Calculated properties

## TaNbSiGe [Pmm2]
hybrid DFT (HSE06) results
DOS within ~0.2 eV of E_F: 0.315 states/eV per atom
average Fermi velocity: 7.023 10⁵ m/s
isotropic shear modulus μ (Hill approximation): 67.74 GPa
VRH-averaged elastic modulus E: 180.8 GPa
ν_H: 0.335
aggregate compressional wave velocity V_P: 5.341 km/s

## CdAgZn [P6̄m2]
DFT (r2SCAN) results
ρ: 9.078 g cm⁻³
average nearest-neighbor distance: 2.722 Å
lattice parameter a: 4.573 Å
c lattice constant: 2.885 Å
mean Cd-site bond distance (CN = 14): 2.991 Å

## TiTa₅ [C2/m]
DFT-PBEsol results
softest optical mode frequency at q = 0 (negative if unstable): 76.57 1/cm

## Cs₂Sn₂Cl₅I [Amm2]
DD-r2SCANH results
calculated bandgap energy: 2.56 eV

## Ca₂VO₃ [Immm]
DFT-PBEsol results
elastic-constant Debye temperature T_D: 664.4 K

## TiV₂Mo [Fm3̄m]
DFT (r2SCAN) results
DOS within ~0.2 eV of E_F: 1.721 states/eV per atom
average Fermi velocity: 3.621 10⁵ m/s
isotropic shear modulus μ (Hill approximation): 35.94 GPa
VRH-averaged elastic modulus E: 101.3 GPa
elastic stiffness constant C11: 263.4 GPa
elastic stiffness constant C12: 148.1 GPa

## La₂YCd₃ [P3̄m1]
DFT (r2SCAN) results
V/N: 29.1 Å³/atom

## Sc2O2S [P-3m1]
DFT-PBEsol results
heat of formation: -3.15 eV atom⁻¹
experiment: Sc2O2S (hexagonal, P63/mmc): formation enthalpy = -1828 kJ/mol (298 K)

## CdZn₃S₂Se₂ [Cmm2]
PET-OMat-S+D3(BJ) (machine-learned potential) results
V/N: 22.4 Å³/atom

## BaMgPF [P4/nmm]
DFT (r2SCAN) results
lattice parameter a: 4.319 Å
c lattice constant: 9.519 Å
ρ: 3.958 g cm⁻³
average nearest-neighbor distance: 2.620 Å
experiment: a = 4.31, c = 9.503 Å (LaOAgS-type (1111) tetragonal, 293 K, powder XRD)

## LiVCoAl [F-43m], -2.4% biaxial strain in the (001) plane
PET-OMat-S (machine-learned potential) results
V/N: 11.7 Å³/atom

## Al3GaC2O2 [Fmm2], -0.8% uniaxial strain along [010]
r2SCAN+SOC results
V/N: 11.4 Å³/atom

## Cd₂MgHg₂ZnS₆ [Cm]
WC results
V/N: 24.1 Å³/atom

## Y₂C₃N₆ [C2/m], -2.4% isotropic strain within the (001) plane
DFT-PBEsol results
remark: without LO-TO splitting
highest optical phonon frequency at Γ: 2098 1/cm

## MgIrCu₂ [P4/mmm]
DFT (r2SCAN) results
heat of formation: -0.12 eV atom⁻¹

## KY₂NbO₆ [R3]
DFT (r2SCAN) results
heat of formation: -3.26 eV atom⁻¹

## MgSiAs₂ (magnesium silicon arsenide) [Pna2₁]
DFT-PBEsol results
reciprocal of the direction-averaged inverse hole effective mass: 0.288 m_0
isotropic shear modulus μ (Hill approximation): 26.59 GPa
VRH-averaged elastic modulus E: 69.79 GPa
ν_H: 0.312
aggregate compressional wave velocity V_P: 5.210 km/s

## γ-TeO2 [P212121], -3.6% uniaxial strain along [100]
AM05 results
E_strain: 3.655 meV atom⁻¹
axial stress under uniaxial loading (tensile positive): -1.735 GPa

## PdCuAsO [P4/nmm]
hybrid DFT (HSE06) results
remark: without LO-TO splitting
highest optical phonon frequency at Γ: 533 1/cm

## Ba₂CaSeO₆ [Fm3̄m]
r2SCAN+rVV10 results
mixing enthalpy with respect to R3̄ Ba₃SeO₆ and R3̄ Ca₃SeO₆: -120.1 meV atom⁻¹

## SrCu₂SiSe₂Te₂ [C2], in the unit cell of BaCu₂SiSe₂Te₂
hybrid DFT (HSE06) results
calculated smallest direct gap: 2.183 eV

## RbAu₅ [P6/mmm]
r2SCAN+SOC results
DOS within ~0.2 eV of E_F: 0.221 states/eV per atom

## Hf₂Ti₂O [P4/mmm], in the unit cell of Hf₂Zr₂O
DFT (r2SCAN) results
remark: without LO-TO splitting
highest optical phonon frequency at Γ: 407 1/cm

## MgZnO2 [P-3m1]
PBE0 results
calculated bandgap energy: 4.44 eV
experiment: Mg0.5Zn0.5O (alloy): band gap = 4.5 eV (film)